When ZrSnPtS6 [P3m1, no. 156] is calculated with r2SCAN+rVV10, the cell volume per atom is 21.5 A^3/atom. When Nb4WC2N3 [P-6m2, no. 187] is calculated with AM05, the cell volume per atom is 10.6 A^3/atom. When AgPd [P4/nmm, no. 129] (2:2 superlattice) is calculated with r²SCAN, the cell volume per atom is 16.0 A^3/atom. When perovskite YRuO3 is calculated with MACE-MPA-0 (machine-learned potential), the cell volume per atom is 11.7 A^3/atom. We ran MACE-MPA-0 (machine-learned potential) on BaAgGa3 [I4mm] (+1.6% biaxial strain in the (001) plane) and found that its cell volume per atom is 24.0 A^3/atom. When Ga3NAs2 [I-4m2, no. 119] is calculated with PET-OMat-S+D3(BJ) (machine-learned potential), the cell volume per atom is 18.5 A^3/atom. Experiment gives MnTe2 (Pa-3) a volume of 27.89 Å³/atom (diffraction). When manganese ditelluride [P6_3/mmc, no. 194] is calculated with rVV10 (remark: not the ground state), the cell volume per atom is 27.0 A^3/atom. When Rh (Fm-3m) is measured, the volume is 13.75 Å³/atom (diffraction). We ran MS2 on rhodium [Fm-3m, no. 225] and found that its cell volume per atom is 13.7 A^3/atom.